Calculated properties

orthorhombic WCo5PtAl [Amm2]; EAM (force field) (remark: without LO-TO splitting); highest Γ-point phonon frequency: 330 1/cm
tetragonal Hf5Os4Co [P4/mmm], (001)-plane biaxial strain: -1.5%; DFT-r2SCAN (remark: doubtful); N(E) within ~0.2 eV of E_F: 0.393 states/eV per atom
VS3 [P-1]; DFT (LDA); maximum spin magnetic moment on a single atom: 0.811 μB
triclinic C34H42N6NiS4 [P-1], 0.5 GPa; HSE06+D3(BJ); calculated E_g (direct): 1.344 eV
rhombohedral Cd5Zn2Se2Te5 [R3m], uniaxial [0001] strain of +1.6%; DFT-PBEsol; volume: 30.9 Å^3/atom
Au4AgSb [Cmmm]; DFT-r2SCAN; mass per unit volume: 14.92 g/cm³; mean NN distance: 2.891 Å; length of lattice vector a: 5.038 Å; unit cell dimension b: 9.074 Å; cell parameter along the c axis: 4.955 Å; mean distance between the antimony site and the 14 closest atoms: 3.119 Å
orthorhombic Hf2RuPdP2 [Ama2]; LAK (remark: doubtful: it includes the strain energy of another functional's geometry); E_f: -0.74 eV/atom
triclinic C4H8N10O8 [P-1], 1 GPa; PET-OMat-S+D3(BJ) (machine-learned potential); min. optical phonon freq. at Γ (imag. as negative): 73.10 1/cm
monoclinic AmCl2 [P21/c]; DFT-HSE06; maximum spin magnetic moment on a single atom: 6.903 μB
Pb6S3SeTe2 [Cm]; DFT (LDA); calculated E_g (direct): 0.861 eV
LiZn2ScO4 [Aem2]; DFT-PBEsol; E_f: -2.19 eV/atom
hexagonal YPdHg [P-62m]; PET-MAD-S 1.6 (machine-learned potential); elastic stiffness constant C44: 39.43 GPa; Poisson's ratio (Voigt–Reuss–Hill average): 0.352; aggregate compressional wave velocity V_P: 3.482 km/s; polycrystalline transverse sound velocity: 1.665 km/s; Debye temperature from elastic constants: 200.7 K
monoclinic SnReS4 [C2/m], 6 GPa; DFT (LDA); magnetic moment per atom: 0.00 μB/atom
rhombohedral SnBiTe3 [R-3]; r2SCAN+D3(BJ); directionally averaged hole effective mass (harmonic mean): 0.399 m_e
rhombohedral In8As7Sb [R3]; PBEsol+D3 (remark: doubtful: it includes the strain energy of another functional's geometry); E_f: -0.13 eV/atom
monoclinic CoMoSe4 [P2/c]; DFT-HSE06; volume: 18.2 Å^3/atom
orthorhombic CO2 [Pbcn], 4.5 GPa; vdW-DF3-opt2; volume: 11.3 Å^3/atom [expt.: CO2 (Pa-3) at ambient pressure: volume = 14.82 Å³/atom (150 K, diffraction)]
trigonal BeCd2Se2Te [P3m1]; DFT-HSE06; volume: 26.8 Å^3/atom
orthorhombic ScInSn [Cmcm]; PET-MAD-S 1.6 (machine-learned potential); E_f: -0.48 eV/atom
rhombohedral Ga3Al5As3Sb5 [R3m]; DFT-r2SCAN; E_f: -0.33 eV/atom
orthorhombic Mo2IrPt5 [Amm2]; DFT-r2SCAN; N(E) within ~0.2 eV of E_F: 0.753 states/eV per atom
trigonal CoNiV2Sb4 [P-3m1], (0001)-plane biaxial strain: +0.75%; DFT-PBEsol; volume: 17.9 Å^3/atom
trigonal WMoSSe2Te [P3m1]; rev-vdW-DF2; volume: 21.0 Å^3/atom
hexagonal LaGa2 [P6/mmm], (11-20)-plane biaxial strain: -1.2%; PET-MAD-S 1.6 (machine-learned potential); min. optical phonon freq. at Γ (imag. as negative): -60.71 1/cm